Calculated properties

PBEsol run on NiAs-type CuSn (P6₃/mmc), under uniaxial strain of -4.5% in the [0001] direction finished: density of states within about 0.2 eV of the Fermi energy = 0.311 states/eV per atom, mean Fermi velocity ⟨v_F⟩ = 11.86 10⁵ m/s, uniaxial normal stress (compression negative) = -8.279 GPa
LDA run on orthorhombic TiWSiGe (Pmm2) finished: density of states within about 0.2 eV of the Fermi energy = 0.437 states/eV per atom
optB88-vdW run on Mn3Ir (P63/mmc), -0.75% uniaxial strain along [1-100] finished: density of states within about 0.2 eV of the Fermi energy = 1.098 states/eV per atom
PBEsol run on Zr₂CSn MAX phase (P6₃/mmc), ε_biax = -1.5% in the (0001) plane finished: density of states within about 0.2 eV of the Fermi energy = 0.393 states/eV per atom, ΔE vs. the undeformed cell = 5.710 meV per atom, average in-plane stress (σ_xx + σ_yy)/2 (tensile > 0) = -3.603 GPa
r2SCAN run on orthorhombic ordered Hf₀.₈Ti₀.₂C (Immm), ε_biax = -0.8% in the (100) plane finished: density of states within about 0.2 eV of the Fermi energy = 0.121 states/eV per atom, ΔE vs. the undeformed cell = 2.901 meV per atom, average in-plane stress (σ_xx + σ_yy)/2 (tensile > 0) = -4.792 GPa
LDA run on orthorhombic MoSi₂C₃ (Imm2), under uniaxial strain of -2.25% in the [100] direction finished: density of states within about 0.2 eV of the Fermi energy = 0.387 states/eV per atom
PBEsol run on Ir6TaGeSi (P-6) finished: density of states within about 0.2 eV of the Fermi energy = 0.671 states/eV per atom
PBE run on monoclinic Pt₃CoGeSi₃ (Pm), ε_biax = +2% in the (010) plane finished: density of states within about 0.2 eV of the Fermi energy = 0.306 states/eV per atom, ΔE vs. the undeformed cell = 7.956 meV per atom, average in-plane stress (σ_xx + σ_yy)/2 (tensile > 0) = 4.224 GPa
PBE+D3 run on Sn6PbSi3 (Cm) (remark: doubtful) finished: density of states within about 0.2 eV of the Fermi energy = 0.048 states/eV per atom
WC run on L12 Pd3Fe (Pm-3m), +1.2% biaxial strain in the (001) plane finished: density of states within about 0.2 eV of the Fermi energy = 0.822 states/eV per atom, mean Fermi velocity ⟨v_F⟩ = 3.098 10⁵ m/s, near-E_F spin polarization = -45.47 %, largest local spin magnetic moment μ_spin = 3.331 μB [measured: unstrained Pd3Fe (Cu3Au type, Pm-3m): ordered moment 2.73 μB (for Fe, 300 K, neutron diffraction and magnetization)]
PBEsol run on trigonal copper gallium sulfide (P3m1), -3% biaxial strain in (0001), no Poisson relaxation (remark: doubtful) finished: density of states within about 0.2 eV of the Fermi energy = 0.079 states/eV per atom, average in-plane stress (σ_xx + σ_yy)/2 (tensile > 0) = -6.340 GPa
r2SCAN run on rhombohedral Mo₃Ta₅ (R32) finished: density of states within about 0.2 eV of the Fermi energy = 0.949 states/eV per atom
PBE run on tetragonal aluminum (I4₁/amd) finished: density of states within about 0.2 eV of the Fermi energy = 0.499 states/eV per atom, mean Fermi velocity ⟨v_F⟩ = 13.71 10⁵ m/s, free-carrier plasma energy averaged over all directions = 12.44 eV, ω_p (basal plane) = 12.04 eV, c-axis Drude plasma frequency = 13.20 eV, direction-averaged resistivity scaling figure of merit (ρ_0λ) = 4.810 10⁻¹⁶ Ω m² [measured: Al (Fm-3m): plasma energy 14.8 eV, plasma energy 15.3 eV (Drude fit to optical data), plasma energy 12.5 eV (298 K, intraband Drude strength, optical), product of resistivity and mean free path 7.6 10⁻¹⁶ Ω m² (single crystal, by Fuchs' model, residual resistivity against thickness)]
r2SCAN run on AlZr₂N MAX phase finished: density of states within about 0.2 eV of the Fermi energy = 0.367 states/eV per atom
PBE run on orthorhombic NiPtSi₂ (Pmn2₁), ε_biax = -0.8% in the (100) plane finished: density of states within about 0.2 eV of the Fermi energy = 0.278 states/eV per atom, ΔE vs. the undeformed cell = 1.102 meV per atom, average in-plane stress (σ_xx + σ_yy)/2 (tensile > 0) = -1.769 GPa
optB88-vdW run on tetragonal Ru₂PbSrO₆ (I-42m), ε_biax = +0.5% in the (110) plane finished: density of states within about 0.2 eV of the Fermi energy = 0.580 states/eV per atom, near-E_F spin polarization = -23.47 %, largest local spin magnetic moment μ_spin = 0.952 μB
LDA run on trigonal Ga₃N₂Sb (P3m1), +2.25% biaxial strain in (0001), no Poisson relaxation (remark: doubtful: the k-mesh, or the interpolation on it, may be too coarse) finished: density of states within about 0.2 eV of the Fermi energy = 0.186 states/eV per atom
LDA run on monoclinic Cu₂Tl₂Cl₃Br₃ (Cm) finished: density of states within about 0.2 eV of the Fermi energy = 0.623 states/eV per atom
revTPSS run on tetragonal ZrMoN₂ (P4/mmm), in the HfZrN₂ lattice finished: density of states within about 0.2 eV of the Fermi energy = 0.693 states/eV per atom, mean Fermi velocity ⟨v_F⟩ = 4.452 10⁵ m/s
PBEsol run on BaSrSnPbO6 (Pmm2) finished: density of states within about 0.2 eV of the Fermi energy = 0.059 states/eV per atom
r2SCAN run on rhombohedral Co₂Cu₂Ag (R3m) finished: density of states within about 0.2 eV of the Fermi energy = 0.547 states/eV per atom, near-E_F spin polarization = -50.48 %, largest local spin magnetic moment μ_spin = 1.979 μB
LAK run on monoclinic ordered NiGe₀.₅Si₀.₅ (P2₁/m), ε_biax = +2.4% in the (001) plane finished: density of states within about 0.2 eV of the Fermi energy = 0.249 states/eV per atom
PBEsol run on YSc2N3 (P-3m1) finished: density of states within about 0.2 eV of the Fermi energy = 0.029 states/eV per atom
RPBE run on YScSb4 (Amm2), at 1.5 GPa finished: density of states within about 0.2 eV of the Fermi energy = 0.535 states/eV per atom
GFN1-xTB (tight binding) run on hexagonal WNbS₄ (P-6m2), ε_biax = +1% in the (0001) plane finished: density of states within about 0.2 eV of the Fermi energy = 0.762 states/eV per atom, ΔE vs. the undeformed cell = 2.146 meV per atom, average in-plane stress (σ_xx + σ_yy)/2 (tensile > 0) = 1.822 GPa
WC run on ordered TiTe₁.₅S₀.₅, free-standing 2D crystal, ε_biax = +1.5% in plane finished: density of states within about 0.2 eV of the Fermi energy = 0.559 states/eV per atom, ΔE vs. the undeformed cell = 1.662 meV per atom, mean in-plane 2D stress (positive = tensile) = 0.847 N/m
PBE+D3(BJ) run on trigonal SnNbS₃Se (P3m1) finished: density of states within about 0.2 eV of the Fermi energy = 0.365 states/eV per atom
WC run on orthorhombic Ti₂CN (Pmm2), ε_biax = +2.4% in the (100) plane finished: density of states within about 0.2 eV of the Fermi energy = 0.774 states/eV per atom, mean Fermi velocity ⟨v_F⟩ = 2.129 10⁵ m/s
PBE run on orthorhombic iron tetraboride, pressurized to 7.5 GPa finished: density of states within about 0.2 eV of the Fermi energy = 0.328 states/eV per atom
r2SCAN run on LuPtSn (P-62m) finished: density of states within about 0.2 eV of the Fermi energy = 0.292 states/eV per atom
PBE run on orthorhombic ZrNb₂HfSi₄ (Pmmm), pressurized to 10 GPa finished: density of states within about 0.2 eV of the Fermi energy = 0.504 states/eV per atom
PBEsol run on tetragonal Ag₃Ni (P4/mmm) (remark: doubtful) finished: density of states within about 0.2 eV of the Fermi energy = 0.564 states/eV per atom